BaHg2 (No. 74) / r²SCAN+rVV10 / volume per atom: 30.3 Å³/atom
AgCd2AlSe4 (I-42m) / r²SCAN+rVV10 / volume per atom: 26.3 Å³/atom
NaS2Sc (No. 227) / r²SCAN / volume per atom: 19.9 Å³/atom
N3RbTi2 (No. 164) / r²SCAN / volume per atom: 12.3 Å³/atom
PPt3Sr (No. 107) / r²SCAN / volume per atom: 18.3 Å³/atom
BiLiSb2 (No. 123) / GGA-PBEsol / volume per atom: 26.0 Å³/atom
Ag4Tm2Zn3 (No. 69) / r²SCAN / volume per atom: 18.0 Å³/atom
Ag2K4O (No. 139) / r²SCAN+rVV10 / volume per atom: 32.9 Å³/atom
O7Ti4 (No. 12) / r²SCAN+rVV10 / volume per atom: 10.6 Å³/atom; vs expt.: O7Ti4 (P-1): volume = 10.56 Å³/atom (diffraction)
Cu4K3Se4 (No. 187) / r²SCAN+rVV10 / volume per atom: 25.5 Å³/atom
HRbSe (No. 11) / r²SCAN+rVV10 / volume per atom: 28.2 Å³/atom
Ba3F5GeTe (No. 164) / r²SCAN+rVV10 / volume per atom: 23.2 Å³/atom
Pt3Y4 (No. 220) / r²SCAN / volume per atom: 23.6 Å³/atom
H2Na7O12P3 (No. 31) / r²SCAN / volume per atom: 13.1 Å³/atom
HRuZr2 (No. 140) / GGA-PBE / volume per atom: 15.4 Å³/atom
Fe3GeRu4 (No. 229) / GGA-PBE / volume per atom: 13.2 Å³/atom
Nb2CP (P63/mmc) / r²SCAN / volume per atom: 13.7 Å³/atom
KSe (No. 189) / r²SCAN / volume per atom: 34.8 Å³/atom
H4LiTh (No. 123) / r²SCAN / volume per atom: 11.8 Å³/atom
As5CuGeSi2Zn (No. 8) / HSE / volume per atom: 21.5 Å³/atom
Y2Ge3 (Immm) / r²SCAN / volume per atom: 21.8 Å³/atom
Al2Ni3Si4 (No. 164) / r²SCAN / volume per atom: 13.4 Å³/atom
NbNCl2 (Imm2) / r²SCAN+rVV10 / volume per atom: 21.2 Å³/atom
CuSe (No. 63) / r²SCAN+rVV10 / volume per atom: 19.3 Å³/atom; vs expt.: CuSe (P63/mmc): volume = 19.31 Å³/atom (diffraction)